DFT results

* Si2As2Te5 (P-3m1): r2SCAN+D4 E_form 0.12 eV/atom
* AcAs (Fm-3m, No. 225): r2SCAN net magnetic moment μ 0.00 μB per atom
* fluorite-type NiSi2: r2SCAN E_form -0.35 eV/atom; vs measured: formation enthalpy -85.8 kJ/mol
* shandite-type Co3InSnS2, (01-15) surface plane, treated as non-magnetic: r2SCAN E_surf 1.07 J/m²
* RbNaNb2Se4 (R3m, No. 160): HSE06 with spin-orbit coupling where it matters, at 300 K electron density-of-states effective mass (HSE06) 3.33 m₀
* GaAlSnO5 (Cm, No. 8): HSE06 calculated minimum direct band gap 4.54 eV, calculated E_gap with SO coupling 4.30 eV
* Ni4O3(O2) (R-3m, No. 166): r2SCAN+U maximum local magnetic moment 1.66 Bohr magnetons, spontaneous magnetization 0.00 T, ferromagnetic stabilization energy relative to the lowest competing magnetic order -85.3 meV per magnetic atom
* Tm2Mo2O7 (I41/a, No. 88): r2SCAN+U shear elastic modulus 97 GPa, Young modulus 250 GPa
* BiAuS2 (C2/c, No. 15): r2SCAN volume per atom 27.9 A^3/atom
* Si2Te3 (C2/c, No. 15): HSE06 E_form -0.14 eV/atom; vs measured: Si2Te3 (P-31c): formation enthalpy -18.6 kcal/mol (298 K)
* ZrNb3O (P4/nmm, No. 129), spin-orbit: if heavy: anisotropic Eliashberg theory in r2SCAN anisotropic Migdal–Eliashberg critical temperature Tc (r²SCAN, SOC-corrected where applicable) 9.6 K
* BaLa2Se4 (I-42d, No. 122), (100) surface plane: r2SCAN (remark: perhaps lowered by a distortion) E_surf 0.63 J/m²
* Mg3InB5 (P-3m1, No. 164): r2SCAN calculated E_gap 0.00 eV
* SbTe (P-3m1, No. 164): rev-vdW-DF2 density 6.38 g/cm^3, energy above the convex hull of competing phases 2 meV per atom, Fermi-level density of states 0.02 per eV per atom
* Be2B2O5 (P21, No. 4), temperature: 300: r2SCAN lattice thermal conductivity κL in the c direction at 300 K from the phonon BTE with the r2SCAN functional 60.43 W/m·K
* Al2TiO5 (Pbam, No. 55): HSE06 volume per atom 11.4 A^3/atom
* ZnAl2Se3 (P3m1, No. 156): HSE06+D3 calculated minimum direct band gap 2.25 eV, calculated E_gap with SO coupling 1.93 eV, density 4.27 g/cm^3, energy above the convex hull of competing phases 100 meV per atom
* PaTe5 (Cmcm, No. 63), (021) surface plane: r2SCAN+rVV10 vacuum work function 4.91 eV
* HfSnO4 (P21212, No. 18), (102) surface plane: r2SCAN E_surf 1.66 J/m²
* Zn3Sn (Fm-3m): G0W0@r2SCAN G0W0 quasiparticle lifetime of electrons 2 eV above the Fermi level 13.2 fs, mean free path for inelastic scattering of 2 eV electrons at the G0W0 level 22.3 nm, mean free path for inelastic scattering of 5 eV electrons at the G0W0 level 4.5 nm, inelastic lifetime τ of 2 eV holes in the G0W0 approximation 9.8 fs, hole IMFP at 2 eV (G0W0) 12.5 nm
* C49 TiSi2, (150) surface plane: r2SCAN E_surf 1.75 J/m²
* Ag6GeO4(SeO4) (I41/amd): r2SCAN+rVV10 volume per atom 14.1 A^3/atom
* V3O3Cl2F (I4/m, No. 87): r2SCAN+U E_form -2.31 eV/atom
* Ca5P8 (C2/m, No. 12): r2SCAN shear elastic modulus 42 GPa, Young modulus 100 GPa
* BiSbTe (P3m1, No. 156): r2SCAN+rVV10 volume per atom 33.3 A^3/atom
* AlWO4 (Pmn21, No. 31): r2SCAN+U volume per atom 10.9 A^3/atom; vs measured: AlWO4 (C2/m): volume 9.78 Å³/atom (diffraction)
* Te2Se (C2, No. 5), wavelength: 940, thickness: 600, diameter: 5, bias: 1.2, gap: HSE06, bands: hse06: AMSET (on HSE06's bands) μn (photodiode) 649.2 cm2/V·s, hole mobility in the photodiode 366.9 cm2/V·s
* Zr2Cl3 (P-3m1, No. 164): r2SCAN+rVV10, from the Fermi surface ⟨ωp⟩ 0.79 eV
* AlSn6O8 (F-43m, No. 216), (311) surface plane: r2SCAN E_surf 0.45 J/m²
* zircon-type LuVO4 (I41/amd): Meep, on r2SCAN+U with the gap of HSE06 wire-grid polarizer extinction ratio at 193 nm 22.1 dB, wire-grid transmittance T at λ = 193 nm 34 %
* EuZnGaSi5As2 (P-3m1, No. 164): HSE06 calculated E_gap 0.50 eV
* NaGaSe2 (I4/mcm, No. 140): r2SCAN+rVV10 density 4.61 g/cm^3, atomisation energy per atom 3.39 eV/atom